crystal & space group & system & experiment & method & result \\
\hline
cubic CoSe2 & - & - & - & rVV10 & local spin moment on Co 0.90 Bohr magnetons \\
chalcopyrite CuGaSe2 & I-42d & - & - & OFR2 & elastic stiffness constant C33 97.3 GPa; elastic stiffness constant C44 42.6 GPa; elastic stiffness constant C66 43.1 GPa \\
pyrite-type MnTe2 & - & - & formation enthalpy = -124.7 kJ/mol, or -0.4308 eV/atom (powder, 298 K, EMF with liquid electrolyte) & OFR2 & ΔEf -0.21 eV per atom \\
GaNb4S8 & F-43m & - & - & PBE & local spin moment on Nb 0.00 Bohr magnetons \\
orthorhombic SrMgSnSe4 & Fdd2 & geometry: r2SCAN-rVV10 & - & r2SCANh & calculated lowest direct bandgap 2.97 eV \\
tetragonal PdPb2 & I4/mcm & - & a = 6.859, c = 5.838 Å & revPBE+D3 & a-axis length 6.881 Å; cell length c 5.784 Å \\
cubic perovskite TlMnCl3 & - & - & - & B3LYP & elastic stiffness constant C33 52.7 GPa; elastic stiffness constant C44 15.4 GPa; elastic stiffness constant C66 15.4 GPa \\
LBO (LiB3O5) & - & - & a = 8.445, b = 7.365, c = 5.156 Å (273 K, diffraction, on the paper's own axes) & r2SCAN+rVV10 & a-axis length 8.327 Å; lattice constant b 7.329 Å; cell length c 5.168 Å \\
marcasite-type RuSb2 & Pnnm & - & band gap = 0.3 eV (powder, 300 K, thermal activation of conductivity) & HSEsol & calculated bandgap energy 0.46 eV \\
full-Heusler Ru2TiSi & - & - & - & r²SCAN & crystal cohesive energy 6.44 eV per atom \\
Ni2TiSn & Fm-3m & - & volume = 14.11 Å³/atom (diffraction) & r²SCAN & mean atomic volume 13.9 A^3/atom \\
alpha-Bi2Mo3O12 & - & using r2SCAN+D4 cell and atomic positions & - & r²SCAN & high-frequency dielectric constant ε∞ 5.15 \\